When Mg2Ti3NbSn2 (space group Pmm2) is calculated with r2SCAN, the density is 5.74 g/cm³, the cohesive energy is 3.97 eV/atom and the states at Fermi level is 0.70 per eV per atom. We ran PBE on BiCuS2 (space group Pnma) and found that its density is 6.20 g/cm³, its energy above competing phases is -9 meV/atom and its cohesive energy is 3.33 eV/atom. Measurements on it find a density of 6.38 g/cm³ (emplectite, 298 K, specific gravity). When carborundum (SiC) (space group Cmc21) is calculated with PBE, the density is 3.12 g/cm³, the energy above competing phases is 44 meV/atom and the cohesive energy is 6.37 eV/atom. Experiment gives SiC (F-43m) a cohesive energy of 6.48 eV per atom (with the zero-point energy taken out). Experiment gives SiC (alpha, wurtzite, P63mc) a density of 3.21 g/cm³ (300 K). When BaMnS3 (space group P63/mmc) is calculated with r²SCAN+rVV10, the density is 4.38 g/cm³ and the cohesive energy is 4.50 eV/atom.